Computed values

When the (0001) facet of FK₂ (P-3m1) is calculated with r2SCAN meta-GGA, the surface energy σ is 0.25 J m-2.

When Nb₃O₆Sc (P6₃22) is calculated with r2SCAN meta-GGA, the static k value is 13.8.

When Al2O3 (C2/m) is calculated with r2SCAN meta-GGA (remark: without LO-TO splitting), the maximum zone-center phonon frequency (no LO-TO splitting) is 929 cm^-1. In the lab, Al2O3 (corundum, R-3c) shows a highest zone-centre phonon of 751 cm⁻¹ (ceramic, Raman backscattering).

We ran r2SCAN+D4 on NbZnSi (Cmcm) and found that its total magnetic moment per atom is 0.00 μ_B/atom.

When Ra2CuO3 (Immm) is calculated with r2SCAN+U with independent particles and r2SCAN+U's gap, at long wavelengths, the independent-particle birefringence Δn in the long-wavelength limit is 0.841 and the independent-particle refractive index in the long-wavelength limit is 2.47.

We ran r2SCAN meta-GGA on B₂LaRhRu₂ (Pmma) and found that its ΔH_f is -0.57 eV/atom.

When Hg2AuAlTe4 (I-42m) is calculated with r2SCAN+rVV10, the computed direct band gap is 0.09 eV.

When AgInTe₄Zn₂ (I-4) is calculated with HSE06 hybrid DFT (remark: with a line 82% as strong at 164 cm⁻¹), the HSE06 frequency of the most intense IR mode is 170 cm^-1.

When GaInNi₂Ta₂ (P-4m2) (temperature: 300, mass of: Ni, mass: 195.0) is calculated with Boltzmann equation in the hybrid HSE06, with Ni's mass set to 195, the HSE06 Boltzmann-transport mean phonon thermal conductivity at 300 K with mass substitution on one element is 12.95 W/m-K, the lattice thermal conductivity along the most conductive direction at 300 K from the Boltzmann transport equation (HSE06, atomic mass of one element changed) is 13.72 W/m-K, the smallest principal value of the HSE06 BTE lattice thermal conductivity tensor at 300 K with the mass of one element artificially altered is 11.39 W/m-K, the phonon thermal conductivity anisotropy (highest/lowest direction) at 300 K from the Boltzmann equation in HSE06, with mass substitution on one element is 1.20, the directionally averaged lattice thermal conductivity of the isotopically pure crystal at 300 K from the Boltzmann transport equation using HSE06, with an altered atomic mass for one element is 13.56 W/m-K and the mean relative phonon linewidth at 300 K (BTE, HSE06, one element's mass changed) is 0.50 %.

We ran SCAN on BaGe₅Ir₃La (P4mm) and found that its crystallographic density D_x is 10.29 g/cm^3 and its DOS at the Fermi level is 0.33 per eV per atom.

When AlC₂N₄Na (Pnma) is calculated with HSE06, on the structure from r2SCAN+rVV10, of the electrons alone, at long wavelengths, the HSE06-calculated refractive-index anisotropy Δn is 0.338 and the refractive index from the HSE06 hybrid functional is 1.655.

We ran r2SCAN meta-GGA on vanadium(II) oxide (VO) (Pbcm) and found that its bulk modulus B is 189 GPa.

We ran r2SCAN meta-GGA on GaAlSnO5 (Cm) and found that its crystallographic density D_x is 4.89 g/cm^3, its decomposition energy ΔE_d (compound minus competing phases) is 98 meV/atom and its E_coh is 5.25 eV/atom.

We ran r2SCAN meta-GGA on PdPo (P6₃/mmc) and found that its α_V/3 at 300 K (r2SCAN, full QHA) is 15.7 ppm/°C and its fraction of the positive contribution to thermal expansion canceled by modes with negative Grüneisen parameters at 300 K (r2SCAN) is 0.00 %.

We ran r2SCAN meta-GGA on LiPb2 (P-3m1) and found that its ΔH_f is -0.15 eV/atom.

We ran r2SCAN meta-GGA on Ag₃Sn (Fm-3m) and found that its charge-current spin polarization P_j (majority spin positive) is 0.00 %, its ħω_p (minimum over directions) is 6.71 eV, its maximum plasma frequency over all directions is 6.71 eV, its resistivity–mean free path product is 13.5 10⁻¹⁶ Ω m², its ρλ figure of merit along the optimum axis is 13.5 10⁻¹⁶ Ω m² and its resistivity times electron mean free path along the axis where the product is largest is 13.5 10⁻¹⁶ Ω m².

We ran DFT-LDA on AsI₂Th₂ (R-3m) and found that its crystallographic density D_x is 8.25 g/cm^3, its decomposition energy ΔE_d (compound minus competing phases) is -47 meV/atom and its DOS at the Fermi level is 0.43 per eV per atom.

When Cu2MgPtO4 (P2/m) is calculated with r2SCAN+U, the volume per atom is 11.7 Å³ per atom.

When the (2-1-13) facet of Nb₈Zr (R-3) is calculated with r2SCAN meta-GGA, the surface energy σ is 2.09 J m-2.

We ran r2SCAN meta-GGA on dysprosium orthoborate (DyBO₃) (Pnma) and found that its crystallographic density D_x is 6.92 g/cm^3 and its decomposition energy ΔE_d (compound minus competing phases) is 55 meV/atom. When DyBO3 (χ-DyBO3 (triclinic), P-1) is measured, the density is 7.113 g/cm³ (polymorph made under high pressure).

When the (1 1 2) facet of lithium beryllium silicate (Li₂BeSiO₄) (I-4) is calculated with r2SCAN meta-GGA (remark: may be polar), the surface energy σ is 3.13 J m-2.

When CdCu₄O₈Zn (F-43m) is calculated with r2SCAN meta-GGA, the volume per atom is 10.7 Å³ per atom.

When BaGePt (P2₁3) is calculated with HSE06, intrinsic part, bands filled at 300 K, the σ_SH (HSE06) is 228 ħ/e S/cm and the SHC for spin along the spin-current direction (HSE06) is 5 ħ/e S/cm.

We ran r2SCAN meta-GGA on the (0001) facet of C₂InTi₃ (P6₃/mmc) and found that its surface energy σ is 1.82 J m-2.

When Co₃FeSi₈ (Pm-3m) is calculated with r2SCAN meta-GGA, the bulk modulus B is 196 GPa.

When Cd₂LaLi₂Sb₄Sc (P-3m1) (temperature: 300, bands: hse06, doping: 20) is calculated with Boltzmann transport with scattering in proportion to the density of states (r2SCAN's bands fitted to HSE06's, with spin-orbit coupling), the n-type Seebeck coefficient S (n = 10²⁰ cm⁻³, T = 300 K, scattering rate ∝ DOS) is -85 uV/K and the Seebeck coefficient α at 300 K for 10²⁰ cm⁻³ hole doping with relaxation time τ ∝ 1/DOS is 26 uV/K.

When the (100) surface of Cs2Hf3O6(O2) (C2/m) is calculated with r2SCAN meta-GGA, the surface energy σ is 0.14 J m-2.

When As₂MoTa (P-6m2) is calculated with Meep, on r2SCAN, the contrast of the reticle's dense line/space pattern is 94.3 % and the mask's best-focus shift between two pitches is 5.7 nm.

When B₄WY (Pbam) is calculated with r2SCAN meta-GGA, the bulk modulus B is 228 GPa.

When MoZnAl2 (I4/mmm) is calculated with r2SCAN meta-GGA, the volume per atom is 14.6 Å³ per atom.

When Sc7O2N5 (C2/m) is calculated with r2SCAN, for the best-conducting or the mean polarisation, the ħω_p of the lowest plasmon (most conductive polarisation or polarisation average) is 1.99 eV.

When Cd4BeTe5 (I-4) is calculated with a thermal average over PBEsol's bands (fitted to HSE06's, with spin-orbit coupling), the n-type conductivity effective mass from HSE06 bands is 0.129 mₑ.